First-principles data

defect chalcopyrite CdGa2S4
functional: SCAN
hole mass (harmonic mean over directions): 0.527 m_e
expt.: hole mass 0.59 m_e (single crystal, 10 K, analysis of measured exciton spectra)

AgCuSn in I4/mmm, #139
functional: PET-OMAD-S (machine-learned potential)
shear modulus (Hill average): 9.87 GPa
Young's modulus (Hill average): 28.53 GPa
elastic constant C11: 116.3 GPa
elastic constant C12: 61.06 GPa
elastic constant C13: 73.21 GPa
elastic constant C33: 154.4 GPa